DFT results

Formula; Space group; Case; expt.; Functional; Theoretical energy gap [eV]
hcp nickel(0001) slab; -; 14.3 Å film; bulk Ni (phase not stated): band gap 0 eV (a metal, no gap); PBE; 0.00
NiGaS2Br2; Pmm2, No. 25; nanosheet, 1 layer; -; r2SCAN; 0.00
beryllium tin phosphide BeSnP2; -; slab cut parallel to the (110) plane, about 10 Å thick (on the ordered crystal's own axes), with As for the outermost P; -; HSE06@PBE; 0.87
CdZnSe2; Pmc21; (010) surface, 14.4 Å film; bulk CdZnSe2 (alloy, F-43m): band gap 2.1 eV (experimental value quoted from Adachi's 2009 compilation); PBEsol; 1.25
silicon ditelluride (SiTe2); P-3m1, No. 164; nanosheet, 5 layers; -; r2SCAN+D3(BJ); 0.00
MgZn3O4; R3m; (11-20) surface, 8.1 Å film; MgZn3O4 (alloy, P63mc): band gap 3.83 eV (film, optical absorption); PBE+D3(BJ); 1.58
zirconium tin sulfide ZrSnS4; P2/m, No. 10; nanosheet, 2 layers; -; HSE06; 1.10
barium lead titanium oxide BaPb2Ti3O9; P3m1, No. 156; -; -; HSE06; 3.83
bismuth disulfide (BiS2); C2/m, No. 12; -; optical gap 1.1 eV (at an unstated temperature, by UV-Vis-NIR spectroscopy); PBE0@PBE; 2.18
NaBiS2; R-3m; -; NaBiS2 (alloy, Fm-3m): band gap 1.4 eV (nanostructure, optical absorption); optB88-vdW; 1.47
tantalum pentoxide (Ta2O5); Pmmn, No. 59; (010) facet, 19.7 Å film; bulk Ta2O5 (phase not stated): band gap 4.0 eV (approximate); HSE06@PBE; 2.96
Fe3Co3PdPt2Ni3; Pm, No. 6; -; -; WC; 0.00